[PET-OMAD-S (machine-learned potential)] TaWSe4 [#187], point defect P_Se (next to 3 W), sublattice concentration 1/16 (remark: doubtful: it includes the strain energy of another functional's geometry): substitution energy = 0.94 eV
[PBEsol] orthorhombic tridymite (SiO2) [C2221]: volume = 15.2 Å³/atom; vs experimental value: volume = 15.08 Å³/atom (diffraction)
[vdW-DF-cx] (110)-oriented FePtNi2 surface [#47], 8.3 Å thick film: work function = 5.05 eV
[PBE+D3(BJ)] In2GaSe3 [#8], two-dimensional crystal, 2-layer-thick film: calculated band gap = 1.04 eV
[LDA] (11-20)-oriented indium sulphide surface [#148], 6.5 Å thick film: mean distance to the nearest neighbour = 2.436 Å, distance between the film's outermost nuclei = 5.590 Å, shortest distance between two atoms = 2.370 Å
[LDA] nickel monoaluminide, slab cut parallel to the (110) plane, thickness ≈ 14 Å, Fe substituted for the outermost Al: density of states within about 0.2 eV of the Fermi level = 0.706 states/eV per atom, spin polarisation near the Fermi level = -39.50 %, largest spin moment on one atom = 2.857 μB
[PBE+D3] (11-20)-oriented ordered Cd0.5Zn0.5Te surface [#156], 4.5 Å thick film (remark: doubtful: it includes the strain energy of another functional's geometry): surface energy = 0.36 J/m2
[optB88-vdW] CuAu-ordered Ga0.5Al0.5N [#115], point defect V_Ga^{0}, 32 atoms per supercell, pure elements as reference (remark: doubtful: it includes the strain energy of another functional's geometry): formation energy = 7.04 eV
[PBEsol] Ge3Si5 [Pmm2], Bi substituting for Ge (site 2 of 2), under +1.5% of biaxial strain in the (001) plane, 1 in 12: lattice constant a = 3.969 Å, lattice constant b = 7.935 Å, lattice constant c = 5.500 Å, mean distance from the doped site to its 4 nearest neighbours = 2.657 Å, change in volume per atom = 0.756 %
[PET-OMAD-S (machine-learned potential)] ordered In0.4Ga0.4Al0.2As [#160]: volume = 25.0 Å³/atom
[PBEsol] B12GeC2 [Cm]: formation energy = -0.03 eV/atom
[MACE-MPA-0 (machine-learned potential)] (010)-oriented titanium monosilicide surface [#65], 6.3 Å thick film: surface energy = 1.18 J/m2